Calculated properties

orthorhombic BiIn$_2$O$_2$ (Fmmm) was studied in SevenNet-0 (machine-learned potential), where its highest zone-centre vibration of the computed cell equals 422.6 cm⁻¹. rhombohedral In$_3$Ga$_2$B$_2$Bi$_7$ (R3m) was studied in r²SCAN+SOC, where its computed band gap equals 0.00 eV. Within DFT-HSE06, tetragonal Co$_5$Fe$_4$ (I4/mmm) (remark: doubtful: it relaxed to a cell whose proportions differ from the given one's by over 8%) is found to have a formation energy of -0.17 eV per atom. rhombohedral Cd$_4$Se$_3$Te (R-3m) was studied in DFT-PBEsol, where its volume equals 23.4 Å³ per atom. cubic AuSr$_2$Sb (Fm-3m) was studied in DFT-PBEsol, where its lowest optical phonon at the zone centre (negative if imaginary) equals 43.99 cm⁻¹, its mean lattice thermal conductivity at 300 K equals 0.798 W/(m K) and its mean lattice thermal conductivity at 300 K with a single isotope of each element equals 0.799 W/(m K). tetragonal PtLaGe$_3$ (I4mm) (+3% uniaxial strain along [001], other dimensions held) was studied in DFT-HSE06 (remark: without LO-TO splitting), where its highest zone-center phonon frequency equals 228 cm⁻¹. Within DFT-PBEsol, Gd2Si2O7 (C2/m) (-0.75% biaxial strain in the (100) plane) is found to have a volume of 13.2 Å³ per atom. As measured, unstrained Gd2Si2O7 (P-1) has a volume of 12.29 Å³/atom (diffraction). Within DFT-HSE06, trigonal ZnScRbBr$_6$ (P312) is found to have a computed band gap of 4.28 eV.